crystal	space group	theory	result	expt.
WTa2Se6	C2/m	r2SCAN+rVV10	Ta 5d PDOS at EF (states/eV/Ta atom) 0.39; W 5d PDOS at EF (states/eV/W atom) 0.63; Se 4p PDOS at EF (states/eV/Se atom) 0.17	-
VPtTe2	P21/c	r2SCAN+rVV10	magnitude of the V spin magnetic moment with spin-orbit coupling 1.69 μB	-
Ag2Pd5Hf	I4/mmm	r2SCAN	interband imaginary permittivity ε″ at 3 eV 14; interband imaginary permittivity ε″ at 5 eV 7.6	-
ZrAgDyS4	Imma	r2SCAN	effective mass of electrons 0.44 m_e	-
ordered Y2Se0.5S2.5	Immm	r2SCAN+rVV10	Y 4d PDOS per atom integrated over occupied states 1.7; Se 4p PDOS per atom integrated over occupied states 4.7; centroid of the occupied Se 4p PDOS (E_VBM = 0) -2.59 eV; S 3p PDOS per atom integrated over occupied states 4.8; centroid of the occupied S 3p PDOS (E_VBM = 0) -1.83 eV	-
K3AuO	Pm-3m	r2SCAN+rVV10	mean atomic volume 27.8 A^3/atom	volume = 28.78 Å³/atom (diffraction)
SnY2S4	Fd-3m	r2SCAN+rVV10 shifted to the HSE06 gap	long-wavelength refractive index 2.70; ε∞ 7.30; real refractive index (589 nm) 4.16; direct-transition absorption onset at α = 1 × 10⁴ cm⁻¹ 2.04 eV; computed onset energy in excess of the band gap Eg 0.09 eV; direct-transition absorption onset at α = 10 × 10⁴ cm⁻¹ 2.06 eV	-
ZnCuPd2	Fm-3m	r2SCAN	mean Pd Bader volume 16.1 Å^3; mean Cu Bader volume 11.1 Å^3; mean Zn Bader volume 10.8 Å^3	-
Al4ZnZr	Cmmm	r2SCAN	electronic DOS at the Fermi energy 0.41 per eV per atom	-
Mn3CaP2	C2/m	r2SCAN	Mn 3d PDOS per atom integrated over occupied states 5.7; centre of gravity of the occupied Mn 3d states with respect to the Fermi energy -3.04 eV; P 3p PDOS per atom integrated over occupied states 4.4; centre of gravity of the occupied P 3p states with respect to the Fermi energy -4.05 eV	-
Fr2PbF8	C2/m	r2SCAN + SOC	spin-orbit-induced spin splitting in the valence band 0.00 meV; linear-in-k valence-band spin-splitting parameter 0.00 eV Å; spin-orbit-induced spin splitting in the conduction band 0.00 meV; CB spin-splitting coefficient α 0.00 eV Å	-
Eu2KRbAs2	P4mm	r2SCAN+rVV10	hull distance 71 meV per atom; cohesion energy 3.07 eV atom⁻¹; theoretical density 4.44 g/cm3	-